DFT-r2SCAN run on ordered Sr0.5Ca0.5O2 (space group C2), at a temperature of 300 K finished: κ_ph ∥ a = 5.9 W/m-K, lattice thermal conductivity along [010] = 5.5 W/m-K, lattice thermal conductivity along the c axis = 5.0 W/m-K
DFT-r2SCAN run on RuCaO4 (space group P-1), at a temperature of 600 K finished: κ_ph ∥ a = 1.9 W/m-K, lattice thermal conductivity along [010] = 1.7 W/m-K, lattice thermal conductivity along the c axis = 2.1 W/m-K
DFT-r2SCAN run on Li3As (trilithium arsenide) (space group P6_3/mmc), at a temperature of 300 K finished: κ_ph ∥ a = 3.4 W/m-K, lattice thermal conductivity along [010] = 3.4 W/m-K, lattice thermal conductivity along the c axis = 3.3 W/m-K
DFT-r2SCAN run on Ca2YW2O12As (space group I4_1/a), at a temperature of 600 K finished: lattice thermal conductivity = 1.5 W/m-K, isotopically pure κ_ph = 1.5 W/m-K, lattice thermal conductivity κ_L for 100 nm grains = 1.4 W/m-K, thermal diffusivity α (lattice only) = 0.48 mm²/s, C_V = 3.02 MJ/(m³ K), heat-capacity-weighted anharmonic phonon linewidth as a percentage of frequency = 4.9
r2SCAN+rVV10 run on Sn2BeMgAs4 (space group I-4), at a temperature of 600 K finished: lattice thermal conductivity = 7.1 W/m-K, isotopically pure κ_ph = 7.2 W/m-K, lattice thermal conductivity κ_L for 100 nm grains = 3.5 W/m-K, thermal diffusivity α (lattice only) = 4.3 mm²/s, C_V = 1.64 MJ/(m³ K), heat-capacity-weighted anharmonic phonon linewidth as a percentage of frequency = 1.8
r2SCAN+rVV10 run on MgCdSe2 (space group Pmc21), at 300 K finished: κ_ph ∥ a = 6.0 W/m-K, lattice thermal conductivity along [010] = 4.7 W/m-K, lattice thermal conductivity along the c axis = 5.0 W/m-K
r2SCAN+rVV10 run on MnSeS (space group R3m), at a temperature of 300 K finished: κ_ph ∥ a = 37 W/m-K, lattice thermal conductivity along [010] = 37 W/m-K, lattice thermal conductivity along the c axis = 2.4 W/m-K
DFT-r2SCAN run on AlAuHf (space group F-43m), at a temperature of 300 K finished: lattice thermal conductivity = 30 W/m-K, isotopically pure κ_ph = 30 W/m-K, lattice thermal conductivity κ_L for 100 nm grains = 11 W/m-K, thermal diffusivity α (lattice only) = 16 mm²/s, C_V = 1.91 MJ/(m³ K), heat-capacity-weighted anharmonic phonon linewidth as a percentage of frequency = 0.21
r2SCAN+rVV10 run on ordered W0.75Mo0.25Se2 (space group P-6m2), at a temperature of 300 K finished: κ_ph ∥ a = 56 W/m-K, lattice thermal conductivity along [010] = 56 W/m-K, lattice thermal conductivity along the c axis = 1.2 W/m-K
r2SCAN+rVV10 run on HfNCl (hafnium chloronitride) (space group R-3m), at a temperature of 300 K finished: lattice thermal conductivity = 13 W/m-K, isotopically pure κ_ph = 13 W/m-K, lattice thermal conductivity κ_L for 100 nm grains = 8.1 W/m-K, thermal diffusivity α (lattice only) = 6.4 mm²/s, C_V = 1.97 MJ/(m³ K), heat-capacity-weighted anharmonic phonon linewidth as a percentage of frequency = 0.84
DFT-r2SCAN run on AlNbO4 (aluminum orthoniobate) (space group P2/c), at a temperature of 300 K finished: κ_ph ∥ a = 11 W/m-K, lattice thermal conductivity along [010] = 6.8 W/m-K, lattice thermal conductivity along the c axis = 12 W/m-K [expt.: AlNbO4 (C2/m): thermal conductivity 2 W/(m K) (polycrystal, 90.6% dense, 298 K, laser flash with DSC heat capacity)]
DFT-r2SCAN run on Sc2TeO6 (scandium tellurate) (space group P321), at a temperature of 600 K finished: lattice thermal conductivity = 3.8 W/m-K, isotopically pure κ_ph = 3.8 W/m-K, lattice thermal conductivity κ_L for 100 nm grains = 3.0 W/m-K, thermal diffusivity α (lattice only) = 1.2 mm²/s, C_V = 3.20 MJ/(m³ K), heat-capacity-weighted anharmonic phonon linewidth as a percentage of frequency = 2.9